Calculated properties

[DFT (PBEsol)] tetragonal CoPt2Fe2 (space group I4mm): density = 14.50 g/cm3, avg. NN distance r_NN = 2.540 Å, lattice parameter a = 2.714 Å, lattice parameter c = 17.43 Å, mean Fe-site bond distance (CN = 12) = 2.627 Å
[HSE12] trigonal Mg3Zn3Se4Te2 (space group P3m1): calculated minimum direct band gap = 2.215 eV
[hybrid DFT (HSE06)] tetragonal Ti2ZnGa (space group P4/mmm): calculated band gap = 0.00 eV
[r²SCAN+SOC] tetragonal SrCa2Zn3 (space group P4/mmm): D(E) averaged from about 0.2 eV below to about 0.2 eV above E_F = 0.675 states/eV per atom
[hybrid DFT (HSE06)] LaW2Si2C (space group P4/mmm): D(E) averaged from about 0.2 eV below to about 0.2 eV above E_F = 0.289 states/eV per atom, polycrystalline shear modulus in the Voigt-Reuss-Hill approximation = 129.1 GPa, VRH Young's modulus = 317.3 GPa, second-order elastic constant C11 = 461.2 GPa, second-order elastic constant C12 = 90.69 GPa, second-order elastic constant C13 = 88.53 GPa
[r²SCAN+rVV10+SOC] monoclinic Zr2SnSe5Te (space group Cm): mean atomic volume = 27.4 A^3/atom
[DFT (PBEsol)] CdMgS2 (space group Pmn21), +2.4% uniaxial strain along [001], other dimensions held: E_strained − E_unstrained = 3.009 meV per atom, uniaxial tensile stress (negative in compression) = 1.694 GPa
[DFT (r2SCAN)] monoclinic ordered Al0.2In0.4Ga0.4As (space group Cm): calculated band gap = 0.73 eV
[MS0] tetragonal Ti2Cd (space group I4/mmm): mean atomic volume = 18.1 A^3/atom; vs lab value: volume = 18.36 Å³/atom (diffraction)
[DFT (r2SCAN)] monoclinic In2Al3GaAs4Sb2 (space group Cm): Γ-point frequency of the computational cell's topmost phonon branch = 354.7 cm⁻¹, mixing energy relative to InGa2As2Sb and InAl2As2Sb in the Cm structure = 1.665 meV per atom
[SCAN] CsKScBiTe4 (space group P2/m): mean atomic volume = 36.7 A^3/atom
[DFT (PBEsol)] triclinic Bi5SbO8S (space group P1): mean high-frequency relative permittivity = 7.279, n_∞ (orientational average) = 2.698